Computed values

La2Pt2Al in Immm, on the lattice of La2Ni2Al / MACE-MPA-0 (machine-learned potential) (remark: without LO-TO splitting) / top zone-centre optical mode: 322 1/cm
tetragonal CdPtW in P4/nmm, +3% biaxial strain in the (001) plane, other dimensions held / r2SCAN / lowest optical phonon frequency at Γ (imaginary shown as negative): -28.14 1/cm
rhombohedral Hg3Te4Zn in R3m / MACE-MPA-0 (machine-learned potential) / lowest optical phonon frequency at Γ (imaginary shown as negative): 21.43 1/cm
MgHg4S5 in I-4m2 / PET-MAD-S 1.6 (machine-learned potential) / isotropic shear modulus μ (Hill approximation): 13.54 GPa / Hill-averaged Young's modulus: 37.54 GPa / elastic stiffness coefficient c11: 78.69 GPa / elastic stiffness coefficient c12: 36.28 GPa / elastic stiffness coefficient c13: 50.22 GPa / elastic stiffness coefficient c33: 63.07 GPa
trigonal GaInN6Sc4 in P3m1 / PBEsol (remark: doubtful) / ε_s: 50.7
cubic V3W5 in Im-3m, -0.75% biaxial strain in the (110) plane / HSE06 / theoretical bandgap energy: 0.00 eV
tetragonal Cu2HfMg in P4/mmm / vdW-DF3-opt2 / mean atomic volume: 16.0 Å³ per atom
cubic AlCo2Ta in Fm-3m, -0.75% uniaxial strain along [110] / r2SCAN / net magnetization: 0.50 μB per atom; vs measured: unstrained AlCo2Ta (Fm-3m): saturation moment per atom = 0.375 μB